Simulation summary

Formula & Space group & Case & Functional & Work function Φ [eV] & experiment \\
\hline
barium antimonide Ba2Sb & I4/mmm, tetragonal & (101) facet & r2SCAN+rVV10 & 2.37 & - \\
titanium platinum carbide Ti3PtC2 & P6_3/mmc, hexagonal & (10-10) facet & r2SCAN & 4.23 & - \\
tantalum germanide Ta2Ge & I4/mcm, tetragonal & (211) facet & r2SCAN & 4.36 & - \\
Y2BC2 & I4/mmm & (103) surface & r2SCAN & 3.53 & - \\
yttrium ruthenium germanide Y3RuGe2 & Pnma, orthorhombic & (101) facet & PBEsol & 2.99 & - \\
Zr4Ga5 intermetallic & I4/mmm, tetragonal & (211) facet & r2SCAN & 4.32 & - \\
PrHg6 & P4/mmm & (102) surface & r2SCAN & 3.77 & - \\
molybdenum boride MoB3 & R-3m, rhombohedral & (20-25) facet & r2SCAN & 4.88 & - \\
palladium telluride Pd5Te & C2/m, monoclinic & (023) facet & r2SCAN+rVV10 & 4.98 & - \\
Os3Si7 & Im-3m & (411) surface & r2SCAN & 4.38 & - \\
LuPdGa2 intermetallic & Cmcm, orthorhombic & (010) facet & r2SCAN+rVV10 & 4.54 & - \\
ErB2C2 & P4/mbm & (001) surface & r2SCAN & 3.45 & - \\
Sr2PtZn3 intermetallic & Fmmm, orthorhombic & (102) facet & r2SCAN & 3.11 & - \\
ScHfN2 & R-3m & (10-14) surface & r2SCAN & 1.92 & - \\
ScMn2Ga5 & I4/mmm & (100) surface & r2SCAN & 4.23 & - \\
Fe4CoAl5 & P4/mmm & (103) surface & r2SCAN & 4.44 & - \\
Hf6N5 & C2/m & (131) surface & PBEsol & 2.73 & - \\
body-centered cubic Mo(211) & - & - & r2SCAN & 4.09 & work function 4.36 eV ((211) face) \\
Ge5Te6(0001) & R-3m, rhombohedral & - & r2SCAN+rVV10 & 4.95 & - \\
TaRu2 intermetallic & Pnma, orthorhombic & (010) facet & r2SCAN+rVV10 & 4.66 & - \\
hafnium gallium silicide Hf4GaSi & P4/mcc, tetragonal & (001) facet & r2SCAN & 4.43 & - \\
titanium niobium carbide TiNb2C2 & R-3m, rhombohedral & (01-15) facet & r2SCAN & 4.27 & - \\
BaPdGe2 & Cmcm & (150) surface & r2SCAN & 3.40 & - \\
tantalum aluminum carbide Ta3Al2C & P4_132, cubic & (110) facet & r2SCAN & 4.23 & - \\